{"compound": "Sc2Ge2Se5", "system": "isolated sheet", "method": "DFT-PBE", "remark": "doubtful", "directionally averaged hole effective mass (harmonic mean) [m0]": 0.475}
{"compound": "Ga4As3P", "space_group": "P-43m", "method": "DFT-HSE06", "calculated minimum vertical band gap [eV]": 1.716, "expt.": "Ga4As3P (alloy, F-43m): band gap = 1.72 eV (film, photoluminescence)"}
{"compound": "Pt10GaAlP2", "space_group": "Pmmm", "system": "uniaxial strain ε = +1.5% along [100]", "method": "DFT-PBEsol", "mean density of states in a window of roughly ±0.4 eV centred on E_F [states/eV per atom]": 0.209, "energy relative to the unstrained structure [meV/atom]": 1.623, "applied uniaxial stress (σ > 0 for tension) [GPa]": 2.286}
{"compound": "Mg2ZnO3", "space_group": "P-6m2", "system": "+2.4% uniaxial strain along [1-100]", "method": "rigid-ion Morse (force field)", "energy relative to the unstrained structure [meV/atom]": 1.196, "applied uniaxial stress (σ > 0 for tension) [GPa]": 1.538}
{"compound": "PtNi7Si8", "space_group": "Cm", "system": "uniaxial strain ε = +1.5% along [010]", "method": "DFT-PBE", "mean density of states in a window of roughly ±0.4 eV centred on E_F [states/eV per atom]": 0.296, "applied uniaxial stress (σ > 0 for tension) [GPa]": 1.607}
{"compound": "TiMoS4", "space_group": "P-6m2", "system": "biaxially strained by +3% in the (0001) plane, cell otherwise fixed", "method": "PBE+D3(BJ)", "remark": "doubtful", "mean density of states in a window of roughly ±0.2 eV centred on E_F [states/eV per atom]": 0.255}
{"compound": "Mg2GeSiN4", "space_group": "Pc", "system": "+1.5% strain along [001], no Poisson relaxation", "method": "DFT-PBE", "calculated VBM–CBM gap [eV]": 3.09}
{"compound": "Ag2ClI", "space_group": "P3m1", "method": "GFN1-xTB (tight binding)", "atomic volume [A^3/atom]": 31.9}
{"compound": "Hf2TiSnS8", "system": "isolated sheet, biaxially strained in plane by +1.6%", "method": "DFT-PBEsol", "average distance from each atom to its closest neighbor [Å]": 2.484, "out-of-plane distance between the outermost atoms [Å]": 3.175, "smallest first-neighbour distance of titanium [Å]": 2.416, "maximum distance from Ti to its first-shell neighbors [Å]": 2.460}
{"compound": "MgZnO2", "space_group": "P3m1", "method": "GW (G0W0@LDA)", "calculated VBM–CBM gap [eV]": 3.66, "expt.": "MgZnO2 (alloy, P63mc): band gap = 4.5 eV (film)"}
{"compound": "V6PN2", "space_group": "P-31m", "method": "MACE-MPA-0 (machine-learned potential)", "elastic stiffness constant C44 [GPa]": 73.67}
{"compound": "PtPd4", "space_group": "R-3m", "system": "uniaxial strain ε = -1% along [0001]", "method": "DFT-PBEsol", "mean density of states in a window of roughly ±0.2 eV centred on E_F [states/eV per atom]": 1.986, "energy relative to the unstrained structure [meV/atom]": 0.977, "applied uniaxial stress (σ > 0 for tension) [GPa]": -2.194}
{"compound": "YSc3AlN5", "space_group": "R3m", "method": "DFT-PBE", "elastic stiffness constant C44 [GPa]": 127.5, "Poisson's ratio (Voigt–Reuss–Hill average)": 0.228, "polycrystalline longitudinal sound velocity [km/s]": 8.876, "speed of sound (shear waves, polycrystal) [km/s]": 5.267, "Debye temperature derived from elastic moduli [K]": 768.9}
{"compound": "Hf3Ru3BiAs2", "space_group": "P3", "system": "biaxially strained by +4.5% in the (0001) plane", "method": "MACE-MPA-0 (machine-learned potential)", "atomic volume [A^3/atom]": 18.1}
{"compound": "HfZr2TiSe8", "space_group": "P-42m", "method": "DFT-PBE", "remark": "without LO-TO splitting", "ω_max(Γ) [cm-1]": 249}
{"compound": "MnFe2", "space_group": "C2/m", "system": "-2.25% uniaxial strain along [100]", "method": "MACE-MPA-0 (machine-learned potential)", "remark": "doubtful", "energy relative to the unstrained structure [meV/atom]": 3.483, "applied uniaxial stress (σ > 0 for tension) [GPa]": -4.640}